DFT results

Formula; Space group; System; Functional; Remark; Calculated band gap [eV]; experiment
BaSi2O5; Pnma; start: r²SCAN; GW (G0W0@r2SCAN); -; 7.99; -
Ra2AcSbO6; R-3; -; r²SCAN; -; 4.20; -
Zr3Ti3Si2B; P-62m; -; GGA-PBE; -; 0.00; -
Tm6InAl; Fm-3m; -; r²SCAN; 4f levels left out; 0.00; -
Th2Pd2Sn; Cmmm; -; r²SCAN; -; 0.00; -
lead carbonate (PbCO3); R-3c; -; r²SCAN; -; 3.61; PbCO3 (Pnma): band gap 4.4 eV
WSb2O6; P21/c; -; r2SCANh; -; 1.33; WSb2O6 (P-1): band gap 2.42 eV (nanostructure, UV-vis absorption edge of a suspension)
Cs2AuIF8; Immm; -; HSE; -; 3.32; -
SrAcCuH6; P3m1; -; r2SCANh; -; 1.60; -
LaMn2B2; I4/mmm; -; r²SCAN; -; 0.00; -
copper(I) vanadate (Cu3VO4); I-42m; -; GGA-PBE; -; 0.11; optical gap 1.17 eV (roughly, at an unstated temperature, by diffuse reflectance, on a powder)
ThClF3; C2/m; -; DD-r2SCANH with spin-orbit coupling; -; 9.22; -
CsHgBr3; P3121; -; r2SCAN+rVV10; -; 1.53; CsHgBr3 (trigonal noncentrosymmetric, P32): band gap 3.0 eV (powder, UV-vis diffuse reflectance)
Ar2YInF6; Fm-3m; -; HSE; -; 8.05; -
CsTlSn2Se6; P1; -; HSE; -; 1.94; -
SbNS2F6; C2/m; -; rev-vdW-DF2; -; 2.50; -
Mg2VN3; Cmc21; -; HSE; -; 3.06; -
iron telluride (FeTe); Cmme; -; r2SCAN+U+rVV10; -; 0.55; -
Lu3O4I; R-3m; -; GGA-PBE; -; 2.26; -
PbBeO2; P3121; -; r2SCANh; -; 2.62; -
scheelite-type NaIO4; I41/a; -; GGA-PBE; -; 1.93; -
Ba3TaVO8; P-3; -; r²SCAN; -; 3.72; -
Rb2Sr2Ir2O9; P-3m1; -; r²SCAN; -; 0.63; -
lithium orthoniobate (Li3NbO4); P-43m; -; r²SCAN; -; 5.89; -
witherite (barium carbonate); -; -; HSE; -; 6.28; -
Ca3Ge2P4; P21/c; -; HSE; -; 1.37; -
B20 FeGe; P213; -; GGA-PBE; -; 0.00; band gap 0 eV (a metal, no gap)
Mg3Zr2N3; I4/mmm; -; LDA; -; 0.00; -
Rb2SeCl6; Fm-3m; -; GGA-PBE; -; 2.60; -
Zn2CrO4; I-42d; -; r2SCAN+U; -; 1.98; -
Bi2O3; P-3m1; -; HSE; -; 1.98; Bi2O3 (phase not stated): band gap 2.8 eV (n-type)
Cs2GdGaSe4; Fddd; -; r2SCAN+rVV10; -; 2.43; -